Computed values

When SrAlGeH (P3m1, no. 156) ((10-10)-plane biaxial strain: -1%) is calculated with HSE06@PBE, the calculated direct gap E<sub>g</sub>,dir is 1.731 eV.
We ran HSE on Ba4Zr3S10 (I4/mmm) and found that its atomic volume is 26.3 Å³/atom.
When Sn<sub>2</sub>Si<sub>5</sub>C (P3m1, no. 156) is calculated with r²SCAN, the formation energy per atom is 0.50 eV atom⁻¹.
We ran GGA-PBEsol on Fe7Ni (Pmmm) (+2% biaxial strain in the (100) plane, other dimensions held) and found that its magnetic moment per atom is 2.24 μB/atom.
When AgFe<sub>2</sub>SbTe<sub>4</sub> (Aem2, no. 39) is calculated with GGA-PBEsol (remark: not the ground state), the formation energy per atom is 0.22 eV atom⁻¹.
We ran r²SCAN on rutile tin dioxide ((100)-plane biaxial strain: -3%) and found that its atomic volume is 11.8 Å³/atom. Measurements on unstrained SnO2 (P42/mnm) find a volume of 11.92 Å³/atom (diffraction).
When U2N3 (P-3m1) is calculated with GGA-PBEsol, the formation energy per atom is -1.41 eV atom⁻¹. Experiment gives U2N3 (Ia-3) a formation enthalpy of -169.4 kcal/mol (298 K, dissociation pressure).
When Nb<sub>2</sub>WVO<sub>8</sub> (Cmmm, no. 65) is calculated with r²SCAN (remark: not the ground state), the atomic volume is 11.3 Å³/atom.